We ran r²SCAN on Ca₃Al₂O₆ (I4/mmm) and found that its K0 is 150 GPa. We ran r²SCAN+rVV10 on Zr₅Sn₃ (P6₃/mcm) and found that its K0 is 114 GPa. When SrCaMnO₄ (I4mm) is calculated with r²SCAN+U, the K0 is 147 GPa. We ran r²SCAN on YPd2Au4 (I4/mmm) and found that its K0 is 142 GPa. We ran r²SCAN on KTbS₂ (R3̄m) and found that its K0 is 47 GPa. When CaCr(PO₄)₂ (C2/m) is calculated with r²SCAN+U, the K0 is 86 GPa. We ran LDA on Ni₅Rh₄ (I4/mmm) and found that its K0 is 274 GPa. When Gd3Pd4 (R-3) is calculated with r²SCAN, the K0 is 96 GPa. We ran r²SCAN on Ba2LaAg5Se6 (C2/m) and found that its K0 is 47 GPa. In the lab, AgGaTe2 (I-42d) shows a bulk modulus of 41.2 GPa (by x-ray diffraction under pressure, on a powder). When AgGaTe₂ (Ibam) is calculated with r²SCAN+rVV10, the K0 is 28 GPa. We ran r²SCAN on AcIr3Zn2 (P6/mmm) and found that its K0 is 171 GPa. When CaGaN (P4/nmm) is calculated with r²SCAN+rVV10, the K0 is 87 GPa.